Formula & Space group & System & Theory & Remark & Result & experiment \\
\hline
In4As2Se3 & C2, #5 & - & r2SCAN+rVV10 & - & mass density 5.51 g cm⁻³; decomposition energy ΔE_d (compound minus competing phases) 38 meV/atom; cohesive energy of the solid 3.25 eV atom⁻¹ & - \\
Sc4C3 & I4/mmm, #139 & - & r2SCAN meta-GGA & the magnetic order is undecided & magnetic moment per atom 0.14 μB per atom & - \\
In (indium metal) & Cmce, #64 & without spin polarization & r2SCAN meta-GGA & - & atomic volume 28.9 A^3/atom & In (I4/mmm): volume = 26.14 Å³/atom (diffraction) \\
TiMn2GeC & Cmcm, #63 & - & r2SCAN meta-GGA & - & atomic volume 12.4 A^3/atom & - \\
BaMnSbSe4 & P21/c, #14 & - & r2SCAN meta-GGA & - & theoretical smallest valence-to-conduction band separation at the same k-point 0.70 eV & - \\
FeCu & P4/mmm, #123 & - & r2SCAN meta-GGA & - & largest local moment 2.94 Bohr magnetons; magnetization 1.43 T; unsigned degree of spin polarisation at E_F 53 %; energy advantage of parallel spin alignment over the best alternative arrangement 74 meV per magnetic atom & Fe0.5Cu0.5 (alloy, Fm-3m): ordered moment = 2.35 μB (for Fe, low-temperature saturation magnetization); FeCu (alloy, Fm-3m): saturation moment per atom = 1.162 μB (0 K, saturation magnetization) \\
Zn2InPTe2 & Imm2 & - & r2SCAN+rVV10 & - & atomic volume 27.1 A^3/atom & - \\
YFeAl & Pnma, #62 & - & r2SCAN meta-GGA & - & magnetic moment per atom 0.00 μB per atom & YFeAl (MgZn2 type, P63/mmc): saturation moment per atom = 0.033 μB \\
Bi2CuInO6 & P-1, #2 & - & HSE06+D3 & - & theoretical band gap E_g 1.01 eV & - \\
NbV2Si & P42/mmc & - & r2SCAN meta-GGA & - & atomic volume 14.2 A^3/atom & - \\
BaYCuO3 & P21/m, #11 & - & r2SCAN meta-GGA & - & mass density 5.64 g cm⁻³; decomposition energy ΔE_d (compound minus competing phases) 100 meV/atom; cohesive energy of the solid 5.71 eV atom⁻¹ & - \\
BiCuNi2O6 & Pc, #7 & - & r2SCAN+U+rVV10 & - & magnetic moment per atom 0.20 μB per atom & - \\
Fe2Mo3O8 & P63mc & - & r2SCAN+U & - & atomic volume 11.3 A^3/atom & volume = 11.20 Å³/atom (diffraction) \\
Hf3NbC4 & R-3m & - & r2SCAN meta-GGA & - & formation enthalpy -0.99 eV atom⁻¹ & - \\
LiHgAs & Pnma, #62 & - & r2SCAN+rVV10 & - & atomic volume 20.6 A^3/atom & - \\
CaMn3Si2 & P6/mmm, #191 & - & r2SCAN meta-GGA & - & atomic volume 16.4 A^3/atom & - \\
Y5Si2 & Pmc21 & - & r2SCAN meta-GGA & - & formation enthalpy -0.56 eV atom⁻¹ & - \\
Ti3RuGa2Ge3 & Pnma, #62 & - & r2SCAN meta-GGA & - & formation enthalpy -0.43 eV atom⁻¹ & - \\
HfGe4Bi5 & P2/m, #10 & - & r2SCAN+rVV10 & - & mass density 8.80 g cm⁻³; decomposition energy ΔE_d (compound minus competing phases) 155 meV/atom; cohesive energy of the solid 3.57 eV atom⁻¹; Fermi-level density of states 0.20 per eV per atom & - \\
NiBTe3 & P-1, #2 & - & r2SCAN+rVV10 & - & mass density 6.60 g cm⁻³; decomposition energy ΔE_d (compound minus competing phases) 61 meV/atom; cohesive energy of the solid 3.83 eV atom⁻¹; Fermi-level density of states 0.34 per eV per atom & - \\
ZnZrN2(10-10) slab & P63mc, #186 & - & r2SCAN meta-GGA & - & valence band maximum below the vacuum level 5.02 eV & - \\
RbPO3 (rubidium polyphosphate) & P1, #1 & - & r2SCAN meta-GGA & - & G 10 GPa; Young's modulus of elasticity 27 GPa & - \\
PdGeS3 & Pmma, #51 & - & HSE06 hybrid DFT & - & theoretical band gap E_g 1.87 eV & - \\
YCu2Si & I4/mmm, #139 & - & r2SCAN meta-GGA & - & theoretical band gap E_g 0.00 eV & - \\